ZrCuSi2 (space group P4/nmm) by PET-OMat-S (machine-learned potential) → formation enthalpy -0.52 eV/atom
GaAl2Sb3 (space group Cc) by PBEsol+D3(BJ) (remark: doubtful: it includes the strain energy of another functional's geometry) → formation enthalpy -0.05 eV/atom
Sc4YN5 (space group R-3m) by r²SCAN → formation enthalpy -2.11 eV/atom
In2Al2BN5 (space group R3m) by PET-MAD-S 1.6 (machine-learned potential) → formation enthalpy -0.57 eV/atom
Ga2AlInAsBi3 (space group Cm) by DFT-LDA → formation enthalpy 0.00 eV/atom
B1 YN by MACE-MPA-0 (machine-learned potential) → formation enthalpy -1.75 eV/atom [observed: formation enthalpy = -71.5 kcal/mol (fcc, 298 K)]
Ba2Mn5C4 (space group Fmm2) by GGA-PBE → formation enthalpy 0.18 eV/atom
SrPbZrRuO6 (space group Pmmm) by GGA-PBEsol → formation enthalpy -2.21 eV/atom
WGe2SiO8 (space group C2) by GGA-PBE (remark: doubtful: it includes the strain energy of another functional's geometry) → formation enthalpy -1.76 eV/atom
TaInS2 (space group P63/mmc) by GGA-PBEsol → formation enthalpy -0.94 eV/atom
SnCd3Se2Te2 (space group Pm) by rVV10 → formation enthalpy -0.37 eV/atom
HfSn3S8 (space group R-3m) by r²SCAN → formation enthalpy -0.78 eV/atom
4H-ZnS, starting from P63mc structure 1 by PBE+D4 (remark: doubtful: it includes the strain energy of another functional's geometry) → formation enthalpy -0.94 eV/atom [observed: ZnS (F-43m): formation enthalpy = -206.1 kJ/mol]
MgO (space group Fm-3m) by DFT-LDA (remark: doubtful: it includes the strain energy of another functional's geometry) → formation enthalpy -2.86 eV/atom [observed: formation enthalpy = -601.7 kJ/mol, or -3.118 eV/atom (298 K, Kubaschewski thermochemical tables)]
HfTi2O6 (space group C2) by SevenNet-0 (machine-learned potential) → formation enthalpy -3.13 eV/atom
MoRe (space group Cmm2) by r²SCAN (remark: doubtful: it includes the strain energy of another functional's geometry) → formation enthalpy 0.10 eV/atom